## Al1 As2 In2 P1 in Imm2
HSE06 results
calculated minimum vertical band gap: 1.089 eV

## TaNbP2 in Pc, +1.5% biaxial strain in the (001) plane
SevenNet-l3i5 (machine-learned potential) results
strain energy: 8.268 meV/atom
average of the two in-plane principal stresses (tension taken as positive): 5.462 GPa

## Li2 Nb1 O6 Sb1 in R-3, under uniaxial strain of +0.75% in the [0001] direction
GGA-PBE results
remark: without LO-TO splitting
highest-frequency Γ mode without LO–TO splitting: 775 cm-1

## stishovite (SiO2) in P4_2/mnm
LDA results
remark: doubtful: it includes the strain energy of another functional's geometry
relative energy vs. the Imma polymorph: -192.7 meV/atom

## C4 Ir4 Sr1 Y1 in F222, at 8 GPa
LDA results
electronic DOS in a window of about ±0.2 eV centered on the Fermi energy: 0.395 states/eV per atom

## MnIn2O4 in Fd-3m
r²SCAN results
remark: doubtful: it includes the strain energy of another functional's geometry
formation enthalpy: -1.89 eV/atom

## Ti3Co3Ge2Si in P-6, +1.5% biaxial strain in the (10-10) plane
GGA-PBEsol results
mean atomic volume: 13.3 Å^3/atom

## Co1 Fe1 Ni1 in I4mm, -2% (100) biaxial strain
EAM (force field) results
strain energy: 8.114 meV/atom
average of the two in-plane principal stresses (tension taken as positive): -5.889 GPa

## cubic Laves phase Au2Pb, -1% (001) biaxial strain
PET-OMat-S (machine-learned potential) results
remark: without LO-TO splitting
highest-frequency Γ mode without LO–TO splitting: 169 cm-1

## ordered Al0.25Ga0.75N in P3m1
PBE0@PBE results
calculated minimum vertical band gap: 4.337 eV
observed: Al0.25Ga0.75N (alloy, P63mc): band gap = 3.95 eV (film, 106 nm, 300 K, spectroscopic ellipsometry)

## Al4PAs3 in P-43m, +2% uniaxial strain along [001], other dimensions held
GGA-PBEsol results
remark: doubtful
static ε_r: 11.5

## MnPtTe2 in P-3m1
GGA-PBE results
lattice constant a: 4.290 Å
c-axis length: 5.552 Å
density ρ: 9.482 g/cc
mean nearest-neighbor separation: 2.799 Å
minimum first-shell distance around Mn: 2.776 Å
longest Mn bond length in the first coordination shell: 2.822 Å

## InGa3Al2N6 in Cm
PET-OMAD-S+D3(BJ) (machine-learned potential) results
formation enthalpy: -0.83 eV/atom

## PdNiGe2 in Pmc21
r²SCAN results
formation enthalpy: -0.33 eV/atom

## ordered Sn0.5Ge0.5S2 in P2/m
HSE06@PBE results
calculated minimum vertical band gap: 1.762 eV

## Nb1 W3 in Cmmm, +3% (001) biaxial strain
GGA-PBEsol results
lattice constant a: 3.269 Å
unit-cell parameter b: 4.624 Å
c-axis length: 8.780 Å
density ρ: 16.12 g/cc
mean nearest-neighbor separation: 2.718 Å
minimum first-shell distance around Nb: 2.774 Å